First-principles data

Cs2ZnTiTe4 (cesium zinc titanium telluride) (space group I-42m) by hybrid DFT (HSE06) → calculated smallest direct gap 2.228 eV
MgZn2S3 (space group P3m1), +1% biaxial strain in the (0001) plane, other dimensions held by DFT (PBEsol) → calculated smallest direct gap 2.192 eV
In3Al2Sb5 (indium aluminum antimonide) (space group I-4m2) by r²SCAN+D3(BJ)-ATM → calculated smallest direct gap 0.776 eV
Ca5B3O9F (space group Cm), at 2 GPa by WC → calculated smallest direct gap 4.349 eV
HgTl2PbBr4 (mercury thallium lead bromide) (space group C2/m), under biaxial strain of -0.75% in the (010) plane by DFT (r2SCAN) → calculated smallest direct gap 2.578 eV
LaGaF6 (lanthanum gallium fluoride) (space group R-3) by AM05 → calculated smallest direct gap 6.853 eV
In6AlP7 (indium aluminum phosphide) (space group R3m) by hybrid DFT (HSE06) → calculated smallest direct gap 1.608 eV
Sc2In2AlN5 (scandium indium aluminum nitride) (space group R-3m), P = 4.5 GPa by hybrid DFT (HSE06) → calculated smallest direct gap 3.133 eV
CaScLiS3 (calcium scandium lithium sulfide) (space group C2/m) by hybrid DFT (HSE06) → calculated smallest direct gap 2.527 eV
CdGa2Se2 (space group R-3m) by DFT (PBEsol) → calculated smallest direct gap 0.488 eV
CN6O (space group Pnma), P = 8 GPa by HSE06+D3(BJ) → calculated smallest direct gap 4.636 eV
Ba3PtO4 (space group I4/mmm), +0.5% biaxial strain in the (001) plane by hybrid DFT (HSE06) → calculated smallest direct gap 3.058 eV, energy relative to the unstrained cell 0.879 meV/atom, mean in-plane stress, positive in tension 1.537 GPa
ScY3C2Se2 (space group P3m1) by hybrid DFT (HSE06) → calculated smallest direct gap 1.070 eV
rock-salt MgTe by TM → calculated smallest direct gap 2.514 eV; vs observed: MgTe (F-43m): band gap 3.6 eV
15R-ZnS (space group R3m) by GW (G0W0 from r²SCAN) → calculated smallest direct gap 3.580 eV; vs observed: ZnS (β, F-43m): band gap 3.6 eV (0 K)
AlInN2 (aluminum indium nitride) (space group P-4m2), ε_[100] = +1%, uniaxial by r²SCANh → calculated smallest direct gap 2.152 eV; vs observed: Al0.5In0.5N (alloy, wurtzite, P63mc): optical gap 2.56 eV (film, sputtered on sapphire, degenerate n-type 10^20-10^21 cm-3, Burstein-Moss shifted)